DD-PBE0+SOC run on triclinic VRbOBr₃Cl (space group P1, no. 1) finished: calculated direct band gap = 2.733 eV
r2SCAN run on tetragonal NiTaTi₂ (space group P4/mmm, no. 123) finished: near-Fermi-level density of states (DOS, window half-width ≈ 0.2 eV) = 0.807 states/eV per atom, mean carrier speed at the Fermi energy = 2.685 10⁵ m/s
TM run on tetragonal CuPt₂Hf (space group I4/mmm, no. 139) finished: volume per atom = 15.2 Å^3/atom
r2SCAN run on tetragonal ZnAu₂GeTe₄ (space group I-42m, no. 121) finished: volume per atom = 30.1 Å^3/atom
r2SCAN run on monoclinic ordered Ga₀.₇₅Al₀.₂₅Sb₀.₂₅As₀.₇₅ (space group Pm, no. 6) finished: CBM effective mass = 0.10 m_0
rev-vdW-DF2 run on monoclinic PbSnIn₈ (space group C2/m, no. 12) finished: near-Fermi-level density of states (DOS, window half-width ≈ 0.4 eV) = 0.469 states/eV per atom
r2SCAN run on tetragonal PdNi₅V₂ (space group I4/mmm, no. 139) finished: near-Fermi-level density of states (DOS, window half-width ≈ 0.4 eV) = 0.936 states/eV per atom, electron spin polarization in an energy window around E_F = 77.68 %, ω_max(Γ) of the simulation cell = 296.6 cm⁻¹, max. atomic spin moment m_s = 1.237 μB, mixing energy relative to VPd₃ and VNi₃ in the Pm-3m structure = 44.89 meV per atom
PET-OMat-S (machine-learned potential) run on orthorhombic SnCu₂Ca₂ (space group Cmmm, no. 65) (remark: doubtful: it relaxed to a cell whose proportions differ from the given one's by over 8%) finished: lowest optical-branch frequency at the BZ center (negative for an imaginary mode) = 84.66 cm⁻¹
r2SCAN run on hexagonal AuKCl₂ (space group P6₃/mmc, no. 194) finished: volume per atom = 37.7 Å^3/atom
LDA run on trigonal PtHfS₄ (space group P-3m1, no. 164) finished: volume per atom = 19.2 Å^3/atom
PBEsol run on antifluorite dimagnesium germanide finished: K_0 = 53 GPa; vs measured: bulk modulus = 54.6 GPa (single crystal, from measured single-crystal elastic constants)
r2SCAN run on rhombohedral ordered Ga₀.₈Al₀.₂P₀.₆As₀.₄ (space group R3m, no. 160), +3% biaxial strain in the (10-10) plane finished: lowest optical-branch frequency at the BZ center (negative for an imaginary mode) = 49.43 cm⁻¹
HSE06 run on Zr4CN3 (space group Pmmm) finished: lowest optical-branch frequency at the BZ center (negative for an imaginary mode) = 143.4 cm⁻¹
LDA run on tetragonal ZnPdY₄ (space group P4/mmm, no. 123) finished: calculated bandgap = 0.00 eV
r2SCAN+rVV10 run on hexagonal hafnium(IV) telluride (space group P6₃mc, no. 186), -2% biaxial strain in the (0001) plane (remark: without LO-TO splitting) finished: highest-frequency Γ mode without LO–TO splitting = 194 cm⁻¹
rVV10 run on monoclinic GaCl₂I (space group C2/m, no. 12) finished: lowest optical-branch frequency at the BZ center (negative for an imaginary mode) = 36.60 cm⁻¹
PBEsol run on monoclinic Y₆N₃S₂O (space group C2/m, no. 12) finished: ΔE_f = -2.11 eV atom⁻¹
SevenNet-0 (machine-learned potential) run on CsRbYInO4 (space group P2/m) finished: VRH shear modulus G = 36.95 GPa, VRH-averaged elastic modulus E = 95.76 GPa, VRH Poisson's ratio = 0.296, polycrystalline longitudinal elastic wave velocity v_l = 4.724 km s⁻¹, aggregate shear-wave velocity V_S = 2.543 km s⁻¹, θ_D from the mean sound velocity = 324.6 K
PET-OMat-S (machine-learned potential) run on defect chalcopyrite CdAl2Se4 (space group I-4) finished: volume per atom = 26.8 Å^3/atom; vs measured: volume = 25.20 Å³/atom (diffraction)
PBE0 run on tetragonal ordered MgS₀.₅Se₀.₅ (space group I-42d, no. 122), -2% biaxial strain in the (001) plane finished: calculated bandgap = 4.72 eV
PBEsol run on rhombohedral ordered CdSe₀.₂Te₀.₈ (space group R3m, no. 160), on the lattice of Hg5SeTe4 finished: lowest optical-branch frequency at the BZ center (negative for an imaginary mode) = 21.33 cm⁻¹
PET-OMAD-S (machine-learned potential) run on AgAu2In (space group P4/mmm) (remark: doubtful: it relaxed to a cell whose proportions differ from the given one's by over 8%) finished: C44 = 26.74 GPa, VRH Poisson's ratio = 0.433, polycrystalline longitudinal elastic wave velocity v_l = 3.071 km s⁻¹, aggregate shear-wave velocity V_S = 1.058 km s⁻¹, θ_D from the mean sound velocity = 137.0 K
HSE06+D3 run on monoclinic TiS₂Br₂ (space group C2/m, no. 12) finished: average distance between Ti and its 8 nearest neighbours = 2.556 Å
r2SCAN run on LaTi2Al4 (space group I4/mmm) finished: near-Fermi-level density of states (DOS, window half-width ≈ 0.2 eV) = 1.013 states/eV per atom
vdW-DF-C09 run on monoclinic Ca₃Sr₃GeO₈ (space group C2/m, no. 12), -1.5% biaxial strain in the (001) plane finished: calculated bandgap = 2.00 eV
SevenNet-l3i5+D3(BJ) (machine-learned potential) run on monoclinic HfCd₂O₄ (space group C2/m, no. 12) finished: lowest optical-branch frequency at the BZ center (negative for an imaginary mode) = 56.41 cm⁻¹
HSE06 run on monoclinic MoVSi₃Ge (space group Cm, no. 8), +4.5% biaxial strain in the (100) plane finished: volume per atom = 14.3 Å^3/atom
r2SCAN run on orthorhombic TiRuCN (space group Amm2, no. 38) finished: volume per atom = 9.9 Å^3/atom
vdW-DF2 run on orthorhombic IrSi₂ (space group Cmce, no. 64) finished: calculated bandgap = 0.00 eV
OFR2 run on cubic Sn₃YAs₄ (space group Pm-3m, no. 221) (remark: doubtful: it includes the strain energy of another functional's geometry) finished: ΔE_f = -0.42 eV atom⁻¹
PET-OMAD-S+D3(BJ) (machine-learned potential) run on tetragonal H₄NBr, +0.75% uniaxial strain along [100] finished: volume per atom = 10.3 Å^3/atom; vs measured: unstrained H4NBr (P4/nmm): volume = 11.70 Å³/atom (diffraction)
BEEF-vdW run on cubic AlNiAuTi (space group F-43m, no. 216) finished: lowest optical-branch frequency at the BZ center (negative for an imaginary mode) = 76.27 cm⁻¹